Computed values

orthorhombic CaBr2O4 [Fddd, No. 70] by r²SCAN, of the electrons alone, at long wavelengths → refraction index 1.973, birefringence δ 0.398
rhombohedral PtSnSe [R3, No. 146] by r²SCAN, of the electrons alone, at long wavelengths → refraction index 4.550, birefringence δ 0.105
orthorhombic CsNbWO6 [Ima2, No. 46] by r²SCAN, of the electrons alone, at long wavelengths → refraction index 2.168, birefringence δ 0.094
monoclinic LiZr2N3 [C2/m, No. 12] by r²SCAN, of the electrons alone → refraction index 3.036, birefringence δ 0.104
cubic spinel ZnGa2O4 by r²SCAN, of the electrons alone, at long wavelengths → refraction index 1.960, birefringence δ 0.000 [experiment: refractive index = 1.948 (spinel, single crystal, at 600 nm, ellipsometry)]
monoclinic Sr2ScSbO6 [P2_1/c, No. 14] by r²SCAN, of the electrons alone, at long wavelengths → refraction index 1.975, birefringence δ 0.009
monoclinic ordered CaSn0.5Ge0.5Te2 [Cm, No. 8] by r²SCAN, of the electrons alone, at long wavelengths → refraction index 3.710, birefringence δ 0.711
cubic Rb2NaTlF6 [Fm-3m, No. 225] by r²SCAN, of the electrons alone, at long wavelengths → refraction index 1.481, birefringence δ 0.000
cubic LiBaScF6 [F-43m, No. 216] by r²SCAN, of the electrons alone, at long wavelengths → refraction index 1.494, birefringence δ 0.000
monoclinic Li2BAsO4 [Cc, No. 9] by r²SCAN, of the electrons alone, at long wavelengths → refraction index 1.581, birefringence δ 0.165
rhombohedral Cs2BiReO6 [R3m, No. 160] by r²SCAN, of the electrons alone, at long wavelengths → refraction index 2.186, birefringence δ 0.196
tetragonal NaAsF6 [I4/m, No. 87] by r²SCAN, of the electrons alone, at long wavelengths → refraction index 1.318, birefringence δ 0.002
rhombohedral CsAgCl2 [R-3m, No. 166] by r²SCAN, of the electrons alone, at long wavelengths → refraction index 1.778, birefringence δ 0.047
tetragonal Ra2BaI3F3 [P4/nmm, No. 129] by r²SCAN, of the electrons alone, at long wavelengths → refraction index 1.850, birefringence δ 0.030
orthorhombic KAlF4 [Cmcm, No. 63] by r²SCAN, of the electrons alone, at long wavelengths → refraction index 1.373, birefringence δ 0.010
monoclinic BaSrNCl [P2_1/m, No. 11] by PBEsol, of the electrons alone → refraction index 2.260, birefringence δ 0.156
anatase-type ZrO2 by r²SCAN, of the electrons alone, at long wavelengths → refraction index 2.030, birefringence δ 0.038 [experiment: ZrO2 (cubic, Fm-3m): refractive index = 2.2536 (at 361.051 nm, 298 K, yttria-stabilised cubic zirconia); ZrO2 (phase not stated): size of the birefringence = 0.07]
trigonal Hf2(CN2)N2 [P-3m1, No. 164] by r²SCAN, of the electrons alone, at long wavelengths → refraction index 2.438, birefringence δ 0.335
tetragonal CaPb2F6 [I4/mmm, No. 139] by r²SCAN, of the electrons alone, at long wavelengths → refraction index 1.695, birefringence δ 0.015
cubic NaSbO3 [Pm-3m, No. 221] by r²SCAN, of the electrons alone, at long wavelengths → refraction index 1.921, birefringence δ 0.000 [experiment: NaSbO3 (R-3): refractive index = 1.75 (powder, commercial grade, about 95% pure), size of the birefringence = 0.21 (at 589 nm, optically negative, rotary compensator)]
ZrGeO4 [I41/a] by r²SCAN, of the electrons alone, at long wavelengths → refraction index 2.129, birefringence δ 0.057
orthorhombic InI [Cmcm, No. 63] by r²SCAN, of the electrons alone → refraction index 2.864, birefringence δ 0.185
trigonal Ba3Ti3O6(BO3)2 [P31m, No. 157] by r²SCAN, of the electrons alone, at long wavelengths → refraction index 2.077, birefringence δ 0.055
triclinic Pt2P3S [P-1, No. 2] by r²SCAN, of the electrons alone → refraction index 3.744, birefringence δ 0.259